Computed values

Task: estimate the PBE0@PBE result for Ga3InSe3S in P3m1, #156 (+4.5% shear, axes [11-20] and [0001]).
Answer: calculated electronic band gap 1.94 eV

Q: What does r2SCAN meta-GGA give for Na4TiP2O9 in Cmme (+1% uniaxial strain along [001])?
A: The calculated electronic band gap is 3.23 eV.

Q: What does r2SCAN meta-GGA give for spinel-type NiLiO2?
A: The magnetic moment per atom is 0.25 Bohr magnetons per atom.

Task: estimate the SCAN result for HfZrN2 in Pmmn, #59.
Answer: mean density of states in a window of roughly ±0.2 eV centred on EF 0.264 states/eV per atom

Task: estimate the DFT (PBEsol) result for Ga4PAsSb2 in P3m1, #156.
Answer: a 4.116 Å, unit-cell edge length c 13.58 Å, ρ_calc 5.237 g/cm^3 and mean nearest-neighbour distance 2.488 Å

Task: estimate the DFT (PBE) result for AuNaC2N2 in R-3, #148 (remark: doubtful).
Answer: hole effective mass (harmonic mean over directions) 0.511 m_e

Task: estimate the DFT (PBEsol) result for GaAl2ScO6 in R3, #146 (+1.12% shear, axes [1-100] and [0001]).
Answer: strain energy per atom 0.367 meV atom⁻¹ and τ 1.072 GPa

Task: estimate the r²SCAN+rVV10 result for tetragonal SnO.
Answer: K0 46 GPa
When SnO (P4/nmm) is measured, the bulk modulus is 35 GPa (powder, energy-dispersive X-ray diffraction under pressure).

Task: estimate the DFT (PBEsol) result for Li3Cd in Fm-3m (+0.75% uniaxial strain along [111]) (remark: doubtful: the k-mesh, or the interpolation on it, may be too coarse).
Answer: mean density of states in a window of roughly ±0.2 eV centred on EF 0.445 states/eV per atom and Fermi velocity averaged over the Fermi surface 7.802 10⁵ m/s

Q: What does PBE+D3(BJ) give for 1T-SnSe2?
A: The atomic volume is 25.6 Å^3/atom.
In experiments on it, the volume is 25.64 Å³/atom (diffraction).

Task: estimate the Stillinger-Weber (force field) result for Zn3CdTe4 in P-43m, #215.
Answer: speed of sound (longitudinal, polycrystalline) 3.793 km/s, speed of sound (shear waves, polycrystal) 1.944 km/s and Debye temperature from elastic wave velocities 209.3 K

Q: What does r2SCAN meta-GGA give for Al4AsSb3 in P-43m, #215?
A: The average electron effective mass is 0.18 m_e.